According to r2SCAN, Sc3SiS2 (space group Immm) has a mean atomic volume of 18.7 Å^3/atom. According to BEEF-vdW, CaZrTeO6 (space group P312) has a B0 of 90 GPa. According to PBEsol, Ni5Cu2Au2 (space group Immm) ((001) in-plane biaxial strain of +2%, no out-of-plane cell relaxation) has a magnetic moment per atom of 0.20 μB/atom. At the r2SCAN level, GaAlNSb (space group P3m1) shows a near-Fermi-level density of states (DOS, window half-width ≈ 0.2 eV) of 0.232 states/eV per atom. At the GFN1-xTB (tight binding) level, BiSe2 (space group C2/m) (uniaxially strained by -3.6% along [010]) shows a mean atomic volume of 23.3 Å^3/atom. At the HSE06 level, CaRhF6 (space group R-3) (remark: doubtful: it includes the strain energy of another functional's geometry) shows a formation enthalpy of -2.60 eV atom⁻¹. At the PBEsol level, CaAg6Pb2 (space group P4/mmm) shows a mean atomic volume of 21.5 Å^3/atom. According to r2SCAN, Hf2Au4Cd3 (space group P-3m1) has a B0 of 124 GPa. At the LDA level, SnWO5 (space group C2) shows a computed band gap of 2.18 eV. According to r2SCAN, Ba2CuO3 (space group Immm) (uniaxially strained by -2.4% along [010]) has a near-Fermi-level density of states (DOS, window half-width ≈ 0.2 eV) of 0.117 states/eV per atom, a total energy per atom referenced to zero strain of 4.083 meV atom⁻¹ and a uniaxial stress (tension positive) of -3.057 GPa. According to r2SCAN, IrSb (space group P6_3mc) has a mean atomic volume of 24.8 Å^3/atom. According to r2SCAN, MAX-phase Mo2GaC (uniaxially strained by -1.6% along [0001]) has a unit cell dimension a of 3.085 Å, a cell length c of 12.87 Å, a density ρ of 8.570 g/cm^3, an average nearest-neighbor distance ⟨dNN⟩ of 2.271 Å, a shortest bond length from Ga to its first coordination sphere of 2.733 Å and a first-shell Ga bond distance (max.) of 3.085 Å. In experiments on unstrained Mo2GaC (MAX phase, P63/mmc), a = 3.01, c = 13.18 Å. In experiments on unstrained Mo2GaC (P63/mmc), the density is 8.79 g/cm³ (theoretical density from lattice parameters). According to HSE06+D3(BJ), HfVPt2Se8 (space group P2/m) (↑↓↑↓ spin stacking of (001) planes) has a near-Fermi-level density of states (DOS, window half-width ≈ 0.4 eV) of 0.250 states/eV per atom and a maximum spin magnetic moment on a single atom of 1.789 μ_B. At the r2SCAN level, PuSi3 (space group P4/mmm) shows a formation enthalpy of -0.35 eV atom⁻¹. According to LDA, SnSe (space group I4/mmm) has a formation enthalpy of -0.38 eV atom⁻¹. In experiments on SnSe (Pnma), the formation enthalpy is -89.96 kJ/mol. According to PET-OMat-S (machine-learned potential), FePt2Ni4 (space group C2/m) has a G_Hill of 90.55 GPa, an isotropic Young's modulus in the Voigt–Reuss–Hill (VRH) scheme of 233.9 GPa, a Voigt-Reuss-Hill Poisson ratio ν_VRH of 0.291, a longitudinal sound velocity vl (polycrystalline) of 4.837 km/s, a transverse acoustic velocity vT in polycrystalline form of 2.624 km/s and a Debye temperature derived from elastic moduli of 377.8 K. At the HSE06+D3 level, C14H12Br4 (space group P-1) (at 1.5 GPa) shows a mean atomic volume of 11.3 Å^3/atom. In the lab, C14H12Br4 (P-1) at ambient pressure shows a volume of 12.28 Å³/atom (100 K, diffraction). At the LDA level, Bi2Te2ICl (space group P3m1) shows an electron effective mass of 0.22 mₑ. According to r2SCAN, K2SnAs2 (space group Ibam) has a Debye temperature derived from elastic moduli of 160.1 K. At the r2SCAN level, FeRh2Ga3 (space group P4/mmm) (lattice fixed to that of FeRh2Al3) shows a B0 of 233 GPa. According to PBEsol, Hf5ZrSn2Ge (space group Amm2) (uniaxially strained by -1.2% along [010]) has a computed band gap of 0.00 eV. At the BEEF-vdW level, CsMnBr3 (space group P6_3/mmc) (remark: not the ground state) shows an electron effective mass of 1.97 mₑ. At the LAK level, BaAgSbO4 (space group P-42c) shows a mean atomic volume of 23.7 Å^3/atom. According to r2SCAN, SnSb2O6 (space group C2/c) (-1.6% biaxial strain in the (001) plane) has a first-shell O bond distance (max.) of 2.085 Å and a strain along the (001) plane normal of 1.162 %.